Calculated properties

We ran DFT-LDA on a neutral N vacancy in WC-type NbN [P-6m2] (36-atom cell) and found that its density of electronic states g(E) within roughly 0.4 eV on either side of the Fermi level is 0.240 states/eV per atom.
When neutral v_Hf in m-hafnium dioxide (24-atom supercell, Hf-rich conditions) is calculated with MACE-MPA-0 (machine-learned potential), the defect formation energy is 16.00 eV.
When triclinic ordered Bi3SbSe0.5S0.5Te5 [P1] is calculated with PET-OMat-S+D3(BJ) (machine-learned potential), the formation energy per atom is -0.22 eV/atom.
We ran rev-vdW-DF2 on Al_Sn in trigonal TiSnTe4 [P3m1] (1-in-4 replacement) and found that its density of electronic states g(E) within roughly 0.4 eV on either side of the Fermi level is 0.551 states/eV per atom.
When orthorhombic SrZrAl2Ge2 [Imm2] is calculated with PET-OMAD-S (machine-learned potential), the polycrystalline shear modulus in the Voigt-Reuss-Hill approximation is 29.88 GPa, the Young's modulus E in the Hill approximation is 79.29 GPa, the Hill-averaged Poisson ratio is 0.327, the longitudinal sound velocity v_l (polycrystalline) is 4.792 km/s, the polycrystalline shear wave velocity is 2.430 km/s and the Debye characteristic temperature from elastic data is 295.4 K.
When tetragonal Ba2ZrPbO6 [P4/mmm] is calculated with PW91, the V/N is 15.8 Å3/atom.
We ran rSCAN on a (0001) slab of rhombohedral gallium(III) phosphide (GaP) [R-3m] (12.9 Å thick film) and found that its calculated band gap is 0.00 eV. In the lab, bulk GaP (phase not stated) shows a band gap of 2.26 eV (indirect, approximate).
When orthorhombic LaSn4 [Cmcm] is calculated with MACE-MPA-0 (machine-learned potential), the formation energy per atom is -0.45 eV/atom.
When a tetragonal PbSn4Se5(110) slab [I4/mmm] (9.0 Å thick film) is calculated with r²SCAN, the average nearest-neighbour interatomic distance is 2.930 Å, the distance between the top and bottom atomic planes of the slab is 6.019 Å and the minimum interatomic distance is 2.897 Å.
We ran GGA-PBEsol on an orthorhombic ordered TaW0.5Mo0.5Si4(010) slab [Cmm2] (12.0 Å thick film) and found that its density of electronic states g(E) within roughly 0.2 eV on either side of the Fermi level is 0.462 states/eV per atom.
When an isolated sheet of In2Ga4SeS5 is calculated with r²SCAN (remark: doubtful), the electron affinity χ is 4.02 eV.
When the (100) surface of BaCdAsF [P4/nmm] (6.6 Å film) is calculated with rSCAN, the electron affinity χ is 2.81 eV.
We ran r2SCANh on La3YO6 [P3m1] and found that its calculated band gap is 5.20 eV.
We ran r2SCAN+rVV10 on a sheet of BP [P63/mmc] (3 layers) and found that its m_e* is 0.06 m₀.
When Bi_Te (site 1 of 4) in monoclinic ordered Sn0.2Ge0.8Se0.2Te0.8 [Cm] (1-in-12 replacement) is calculated with GGA-PBEsol, the substitutional energy is 0.93 eV.
We ran r²SCAN on neutral N_i in monoclinic ordered In0.5Sc0.5N [Cm] (cell size N_atoms = 36) and found that its calculated largest gap near E_F is 0.674 eV and its calculated E_LUMO − E_HOMO is 0.674 eV.
When beta-brass (CuZn) [Pm-3m] is calculated with GGA-PBE, the V/N is 13.1 Å3/atom. Experimentally, it has a volume of 12.77 Å³/atom (diffraction).
When I_S in orthorhombic silver(I) sulfide (Ag2S) [Cmcm] (1-in-8 replacement) is calculated with PW91, the calculated largest gap near E_F is 0.499 eV and the calculated E_LUMO − E_HOMO is 0.000 eV. In the lab, undoped Ag2S (monoclinic phase I (distorted anti-PbCl2 type), P21/c) shows a band gap of 0.9 eV (synchrotron IR transmission).
When an isolated sheet of monoclinic BiSb3Se3Te3 [Pm] (3-layer) is calculated with PBE+D3 (remark: doubtful), the electron affinity χ is 4.23 eV.
We ran HSE on an isolated sheet of trigonal manganese trichloride (MnCl3) [P3212] (1-layer slab) (remark: not the ground state) and found that its largest local magnetic moment (spin contribution) is 3.711 μB.
When C_B (next to 6 B) in icosahedral boron arsenide (B6As) (1-in-24 replacement) is calculated with RPBE+D3, the calculated largest gap near E_F is 2.525 eV and the calculated E_LUMO − E_HOMO is 0.000 eV. In the lab, undoped B6As (R-3m) shows a band gap of 3.37 eV (294 K, photoluminescence).
We ran HSE06@PBE on monoclinic ordered MoSe1.4Te0.6 [Cm] and found that its calculated band gap is 1.09 eV.
When a neutral O vacancy (2-fold site) in Ga3PO7 [R3m] (33-atom cell) is calculated with GGA-PBE, the maximum host-atom displacement is 0.491 Å.
We ran r²SCAN on monoclinic ordered CdS0.5Se0.25Te0.25 [Cm] and found that its formation energy per atom is -0.70 eV/atom.
We ran GGA-PBE on tetragonal ScNbGa2 [P4/mmm] and found that its calculated band gap is 0.00 eV.
When an isolated sheet of trigonal zirconium ditelluride (ZrTe2) [P-3m1] (1-layer slab) is calculated with DFT-LDA, the E_vac − E_F is 5.08 eV.
We ran DFT-LDA on a B1 magnesium telluride(001) slab (14.9 Å thick film) and found that its electron affinity χ is 4.79 eV.
We ran GGA-PBE on C_N in rhombohedral InAlNSb [R3m] (1-in-7 replacement) (remark: doubtful: it includes the strain energy of another functional's geometry) and found that its substitutional energy is 1.69 eV.
When a 2H-zinc(II) selenide(10-10) slab (3.4 Å thick film) is calculated with rev-vdW-DF2 (remark: doubtful: it includes the strain energy of another functional's geometry), the E_surf is 0.36 J/m^2. As measured, ZnSe (F-43m) has a surface energy of 0.6 J/m² ((110) face, fracture energy, fracture experiments).
When Zn_Al (site 2 of 4) in monoclinic Nb3Al8 [C2/m] (1-in-24 replacement) is calculated with r²SCAN (remark: doubtful: it includes the strain energy of another functional's geometry), the substitutional energy is 0.42 eV.
We ran GGA-PBE on Cd substituting for Al in Li3Al2 [R-3m] (under +1% of biaxial strain in the (0001) plane ({111} on the underlying cubic axes), 1 in 14) (remark: doubtful: it includes the strain energy of another functional's geometry) and found that its substitutional energy is -0.06 eV.
When an alpha-tantalum hemicarbide(10-10) slab [P-3m1] (16.1 Å thick film) is calculated with GGA-PBEsol, the E_vac − E_F is 3.72 eV.